Computed values

compound & space group & case & expt. & theory & remark & result \\
\hline
W$_2$GaC & R3m & - & - & MACE-MPA-0 (machine-learned potential) & - & volume 13.1 Å^3/atom \\
Sc$_6$CoRu$_3$Ni$_2$ & I4mm & - & - & DFT (r2SCAN) & - & enthalpy of formation -0.55 eV/atom \\
Rb$_2$LaBiTeS$_3$ & Pm & - & - & DFT (r2SCAN) & - & enthalpy of formation -1.47 eV/atom \\
Ti$_2$Se & P4/nmm & - & Ti2Se (Pnnm): volume 16.46 Å³/atom (diffraction) & DFT-LDA & doubtful: it relaxed to a cell whose proportions differ from the given one's by over 8% & volume 16.5 Å^3/atom \\
Ba$_4$YLu$_3$O$_{10}$ & C2 & - & - & B3LYP+SOC & - & computed electronic band gap 4.30 eV \\
Ga4As3N & P-43m & - & - & LAK & - & electronic DOS in a window of about ±0.4 eV centered on the Fermi energy 0.119 states/eV per atom \\
VPd$_3$ & P4/mmm & - & VPd3 (I4/mmm): volume 14.34 Å³/atom (diffraction) & DFT (PBEsol) & - & volume 14.1 Å^3/atom \\
Ti4IrRh & P4/mmm & - & - & DFT (PBEsol) & - & basal-plane ρλ 13.20 10⁻¹⁶ Ω m²; ρλ product along [001] 21.15 10⁻¹⁶ Ω m²; Poisson's ratio from the Hill-averaged bulk and shear moduli 0.276; polycrystalline longitudinal sound velocity 5.926 km/s; isotropic aggregate V$_S$ 3.295 km/s; θ$_D$^el 444.2 K \\
Mg2Si & Fm-3m & +1.5% shear strain between [001] and [110] & unstrained Mg2Si (antifluorite, Fm-3m): band gap 0.77 eV (0 K, indirect) & v2-sregTM & - & computed electronic band gap 0.23 eV \\
Zr$_2$CoAs$_4$ & P$\bar{4}$m2 & - & - & HSE12s+SOC & - & electronic DOS in a window of about ±0.2 eV centered on the Fermi energy 0.367 states/eV per atom \\
ZrPdIn & Cmcm & - & - & AM05 & - & electronic DOS in a window of about ±0.2 eV centered on the Fermi energy 0.644 states/eV per atom \\
ordered Ge$_{0.25}$Si$_{0.75}$ & P$\bar{4}$m2 & - & - & MN15 & - & computed minimum direct band gap 2.393 eV \\
RbLuTe$_2$ & R$\bar{3}$m & - & - & LMBJ & - & electron effective mass m* 0.53 m0 \\
ordered GaTe$_{0.125}$Se$_{0.875}$ & P3m1 & - & - & GLLB-SC & - & electron effective mass m* 0.15 m0 \\
anatase TiO$_2$ & - & - & highest zone-centre phonon 639 cm⁻¹ (anatase, powder, Raman) & DFT (r2SCAN) & without LO-TO splitting & highest optical phonon frequency at Γ 631 1/cm \\
Cd$_3$Zn$_3$SeTe$_5$ & P3m1 & under uniaxial strain of +1% in the [0001] direction & - & DFT (PBEsol) & without LO-TO splitting & highest optical phonon frequency at Γ 214 1/cm \\
Zr$_2$MoAu & P4/mmm & - & - & DFT (r2SCAN) & - & unit-cell edge length a 3.415 Å; unit-cell parameter c 6.582 Å; D$_{calc}$ 10.28 g cm⁻³; ⟨d$_{NN}$⟩ 2.897 Å \\
CuPd$_2$Al$_4$ & Cmmm & - & - & DFT (r2SCAN) & - & D$_{calc}$ 6.059 g cm⁻³; ⟨d$_{NN}$⟩ 2.574 Å; unit-cell edge length a 6.180 Å; lattice parameter b 8.244 Å; unit-cell parameter c 4.135 Å; mean bond length between the Cu site and its 12 nearest neighbours 2.701 Å \\
Au2ZnSiSe4 & I-4 & - & - & HLE16 & doubtful & hole eff. mass (directional harmonic avg.) 0.427 m0 \\
SrCaNI & P-6m2 & - & - & PET-OMat-S (machine-learned potential) & without LO-TO splitting & highest optical phonon frequency at Γ 420 1/cm \\
LaCuAl2Ga & Fmm2 & - & - & HISS & - & electronic DOS in a window of about ±0.4 eV centered on the Fermi energy 0.238 states/eV per atom; maximum zone-centre vibrational frequency of the computational cell 308.2 1/cm \\
ordered TiPtS$_{1.5}$Se$_{2.5}$ & Pm & under uniaxial strain of +2.25% in the [001] direction & - & HSE06+D3(BJ) & - & strain energy 1.099 meV/atom; longitudinal stress in uniaxial tension (+) or compression (−) 0.851 GPa \\
CaMg$_2$Bi$_2$ & P$\bar{3}$m1 & under an applied pressure of 2 GPa & CaMg2Bi2 (P-3m1) at ambient pressure: thermal conductivity 2.91 W/(m K) (polycrystal, 295 K, less the electrons' part, measured total less Wiedemann-Franz electronic part); CaMg2Bi2 (P-3m1) at ambient pressure: thermal conductivity 2.9 W/(m K) (polycrystal, 302 K, less the electrons' part) & PET-OMAD-S+D3(BJ) (machine-learned potential) & - & κ$_l$,avg (300 K) 5.994 W/m·K; lattice thermal conductivity perpendicular to the c axis at 300 K 5.683 W/m·K; κ$_{ph}$ ∥ c at 300 K 6.615 W/m·K; average lattice thermal conductivity of the isotopically pure crystal at 300 K 6.017 W/m·K \\
Pt$_2$CdAl & P4/mmm & - & - & r2SCAN+D3(BJ)-ATM+SOC & - & enthalpy of formation -0.77 eV/atom \\
ordered PtSi$_{1.5}$Ge$_{0.5}$ & Pm & - & - & DFT-LDA & - & electronic DOS in a window of about ±0.4 eV centered on the Fermi energy 0.339 states/eV per atom \\
PdNiSn4 & P4/mmm & at 2 GPa & - & DFT (r2SCAN) & - & unit-cell edge length a 4.445 Å; unit-cell parameter c 6.374 Å; D$_{calc}$ 8.439 g cm⁻³; ⟨d$_{NN}$⟩ 2.713 Å; shortest Ni–X distance (X in the first shell) 2.701 Å; longest Ni–X distance (X = first-shell neighbor) 2.701 Å \\
NbWSe$_3$Te & P3m1 & - & - & r2SCAN+D3(BJ) & - & enthalpy of formation -0.63 eV/atom \\
RbMnSe2 & I-4m2 & - & - & DFT-LDA & - & volume 25.9 Å^3/atom \\
tetragonal Br4 Fr2 I1 Sb1 & I4mm & - & - & DFT (r2SCAN) & - & lowest zone-center optical phonon frequency (negative if imaginary) 24.69 1/cm; mean clamped-ion dielectric constant 3.242; n$_{avg}$ (long-wavelength limit, mean over directions) 1.801; birefringence (n$_e$ − n$_o$) -0.112 \\
Hf2TiS6 & C2/m & - & - & HSE06+D3(BJ) & doubtful: it includes the strain energy of another functional's geometry & enthalpy of formation -1.74 eV/atom \\
CuS & P6$_3$mc & biaxially strained by -1.2% in the (0001) plane & CuS (hexagonal covellite, P63/mmc): highest zone-centre phonon 474.6 cm⁻¹ (powder, nanostructure, Raman spectroscopy) & DFT (PBEsol) & without LO-TO splitting & highest optical phonon frequency at Γ 336 1/cm \\
ordered Sn$_{0.5}$Ge$_{0.25}$Si$_{0.25}$ & P$\bar{4}$m2 & -1.5% biaxial strain in (001), no Poisson relaxation & - & revTPSS & - & strain energy 5.220 meV/atom; ⟨σ$_∥$⟩ (tension positive) -2.078 GPa \\